DFT results

HSE06@PBE run on trigonal As2 Ge2 Te5 [No. 164], -0.5% axial strain in the [11-20] direction finished: calculated smallest direct gap = 0.600 eV
PET-OMat-S (machine-learned potential) run on orthorhombic Al2 S1 Se1 [No. 31], +0.8% axial strain in the [100] direction finished: energy relative to the unstrained cell = 0.376 meV/atom, uniaxial stress, positive in tension = 0.607 GPa
PET-OMat-S (machine-learned potential) run on tetragonal Fe6 Mn1 Pt1 [No. 123] finished: lowest optical phonon at the zone centre (negative if imaginary) = 119.8 cm⁻¹
GGA-PBEsol run on orthorhombic Ba1 Co1 O1 S1 [No. 63] finished: longest distance from S to its first shell of neighbours = 2.263 Å
GGA-PBEsol run on orthorhombic Ir1 Sn4 [No. 68] finished: density = 9.739 g/cm³, mean distance to the nearest neighbour = 2.743 Å, lattice constant a = 6.326 Å, lattice constant b = 11.48 Å, lattice constant c = 6.266 Å, mean distance from the Ir site to its 8 nearest neighbours = 2.748 Å
HSE06 run on anatase (TiO2), +1% axial strain in the [001] direction finished: calculated band gap = 3.7 eV [experiment: unstrained TiO2 (anatase, I41/amd): band gap = 3.2 eV]
HSE06@PBE run on double perovskite Ba2YNbO6 finished: calculated band gap = 4.9 eV [experiment: band gap = 3.8 eV (powder, diffuse reflectance)]
GGA-PBE run on O2 Sn1, 2D slab finished: electron affinity = 5.8 eV
PBE+U run on tetragonal O5 Sb1 V2 [No. 141] finished: net moment = 0.4 μB per atom
PET-OMat-S (machine-learned potential) run on rhombohedral Ag1 Br1 Cl1 Na1 [No. 160] finished: shear modulus (Hill average) = 4.61 GPa, Young's modulus (Hill average) = 13.11 GPa, elastic constant C11 = 38.41 GPa, elastic constant C12 = 25.48 GPa, elastic constant C13 = 20.32 GPa, elastic constant C33 = 38.43 GPa
PET-OMat-S (machine-learned potential) run on trigonal Co1 Ni3 Si2 [No. 164] finished: energy of formation = -0.5 eV per atom
WC run on MnGeS2 [C2/m], -1% biaxial strain in the (001) plane finished: net moment = 0.0 μB per atom
MS2 run on rock salt ZnO (remark: doubtful: it includes the strain energy of another functional's geometry) finished: energy of formation = -1.3 eV per atom [experiment: ZnO (wurtzite, P63mc): formation enthalpy = -83.2 kcal/mol]
HSE06@PBE run on NaCl-type AgCl, +1.5% axial strain in the [110] direction finished: calculated band gap = 2.3 eV [experiment: unstrained AgCl (Fm-3m): band gap = 3.2 eV (indirect)]
HSE06 run on monoclinic O10 Ta3 V1 [No. 6], +2% axial strain in the [100] direction finished: calculated smallest direct gap = 3.122 eV
MACE-MPA-0 (machine-learned potential) run on SnBiSbTe4, sheet, +2% biaxial strain in its plane finished: energy relative to the unstrained cell = 4.549 meV/atom, mean in-plane stress, positive in tension = 1.457 N/m